DFT-LDA run on HfCuZn₆ (space group P4/mmm, no. 123) finished: calculated band gap = 0.0 eV
DFT-LDA run on rock-salt TiC (space group Fm3̄m, no. 225), uniaxially strained by +0.75% along [001] finished: volume = 10 Å³ per atom; vs experiment: unstrained TiC (Fm-3m): volume 10.13 Å³/atom (diffraction)
GAM run on AgMnO₂ (space group P2/c, no. 13) finished: magnetic moment = 0.0 μB per atom
DFT (PBEsol) run on KHCl2 (space group R-3m) (remark: without LO-TO splitting) finished: highest zone-center phonon = 967 cm⁻¹
HSE06 hybrid DFT run on Au₃NbTe₄ (space group P4̄3m, no. 215) finished: calculated band gap = 1.6 eV
DFT (PBEsol) run on ordered AlP₀.₇₅Sb₀.₂₅ (space group Amm2, no. 38) finished: lowest optical phonon at the zone centre (negative if imaginary) = 54.32 cm⁻¹, mean lattice thermal conductivity at 300 K = 28.14 W/(m K), mean lattice thermal conductivity at 300 K with a single isotope of each element = 28.47 W/(m K)
HSE06 hybrid DFT run on Sr2MnTeO6 (space group Fm-3m) (remark: not the ground state) finished: calculated band gap = 2.2 eV
SevenNet-l3i5 (machine-learned potential) run on ordered Bi₂AsSe₀.₅S₁.₅ (space group Cm, no. 8) finished: transverse speed of sound in a polycrystal = 1.182 km/s, elastic Debye temperature = 129.3 K